Simulation summary

Calculations on Hf₃Si₃N₈ (space group R3, #146) (+3% biaxial strain in the (0001) plane) with AM05 yield a hole mass (harmonic mean over directions) of 1.692 m_e. With r2SCAN+D3(BJ), we obtain for SeO₂ (space group Pmc2₁, #26) (-2% biaxial strain in the (010) plane) a hole mass (harmonic mean over directions) of 2.486 m_e, a median energy of the optical transitions of 7.273 eV, an energy relative to the unstrained cell of 3.546 meV/atom and a mean in-plane stress, positive in tension of -1.796 GPa. With HSE06 hybrid DFT, we obtain for GdNbO₄ (space group C2/c, #15) (-1% uniaxial strain along [010]) a hole mass (harmonic mean over directions) of 1.575 m_e and a largest spin moment on one atom of 6.940 μB. Calculations on C16H16N2S4 (space group P-1) (at 2 GPa) with r2SCAN+D3(BJ) (remark: doubtful) yield a hole mass (harmonic mean over directions) of 3.611 m_e. With DFT-LDA, we obtain for Cs2PbZn2S4 (space group C2/m) (+1.6% biaxial strain in the (001) plane) a hole mass (harmonic mean over directions) of 1.199 m_e. With HSE06+D3, we obtain for RuN₃O₃I (space group P6₃mc, #186) (remark: doubtful) a hole mass (harmonic mean over directions) of 3.555 m_e. With DFT-LDA, we obtain for CuAuAl₂Se₄ (space group I-4, #82) (at 2 GPa) a hole mass (harmonic mean over directions) of 0.257 m_e. Calculations on Mn2GeI6 (space group P-31m) with rev-vdW-DF2 (remark: doubtful) yield a hole mass (harmonic mean over directions) of 0.630 m_e. Calculations on Ca₂ScAgS₄ (space group P2/m, #10) (-1.2% uniaxial strain along [100]) with DFT (PBEsol) yield a hole mass (harmonic mean over directions) of 0.522 m_e, an energy relative to the unstrained cell of 0.896 meV/atom and a uniaxial stress, positive in tension of -1.109 GPa. With DFT-LDA, we obtain for an ultrathin sheet of HfSn₂S₆ a hole mass (harmonic mean over directions) of 0.354 m_e. Calculations on In₂Hf₂O₇ (space group C2/m, #12) (on the lattice of Ga2Hf2O7) with r2SCAN meta-GGA (remark: doubtful) yield a hole mass (harmonic mean over directions) of 1.377 m_e. With r2SCAN meta-GGA, we obtain for Pb₄SnS₄Te (space group I4mm, #107) (+0.5% uniaxial strain along [100]) (remark: doubtful) a hole mass (harmonic mean over directions) of 0.327 m_e. With DFT (PBEsol), we obtain for ordered Mg₀.₁₂₅Zn₀.₈₇₅O (space group Cm, #8) a hole mass (harmonic mean over directions) of 0.536 m_e. Calculations on C₁₀H₆Cl₂N₂S₂ (space group P-1, #2) (at 2 GPa) with PBEsol+D3(BJ) yield a hole mass (harmonic mean over directions) of 5.257 m_e. Calculations on alpha-NiMoO₄ (+1.6% biaxial strain in the (001) plane) with HSE06 hybrid DFT yield a hole mass (harmonic mean over directions) of 1.363 m_e, a largest spin moment on one atom of 1.751 μB, an energy relative to the unstrained cell of 3.647 meV/atom and a mean in-plane stress, positive in tension of 2.881 GPa. In the lab, unstrained NiMoO4 (C2/m) shows an ordered moment of 1.62 μB (for Ni, 1.5 K, neutron powder diffraction). Calculations on InS (space group P63/mmc) (at 4 GPa) with TASK yield a hole mass (harmonic mean over directions) of 0.383 m_e. Calculations on ZrP₂O₆Cl₂ (space group P-3m1, #164) with r2SCAN+D3(BJ) (remark: doubtful) yield a hole mass (harmonic mean over directions) of 4.523 m_e. With LAK, we obtain for Na₂TlPO₄ (space group I-42m, #121) (remark: doubtful) a hole mass (harmonic mean over directions) of 0.891 m_e. With r2SCAN meta-GGA, we obtain for SiO₂ (space group P2₁, #4) (remark: doubtful) a hole mass (harmonic mean over directions) of 2.623 m_e. With r2SCAN+rVV10, we obtain for C28H24N2O4S4 (space group P-1) (at 3 GPa) (remark: doubtful) a hole mass (harmonic mean over directions) of 6.481 m_e. Calculations on C8H7BrO2 (space group P-1) with r2SCAN+D3(BJ) (remark: doubtful) yield a hole mass (harmonic mean over directions) of 3.375 m_e. With DFT-LDA, we obtain for Ca₂NCl (space group R-3m, #166) (+4.5% shear strain between [1-100] and [11-20]) (remark: doubtful) a hole mass (harmonic mean over directions) of 1.886 m_e. With rVV10, we obtain for C₂₂H₈S₆ (space group P-1, #2) a hole mass (harmonic mean over directions) of 4.500 m_e. Calculations on In₅SnAsP₂Te (space group P1, #1) with r2SCAN meta-GGA yield a hole mass (harmonic mean over directions) of 0.075 m_e.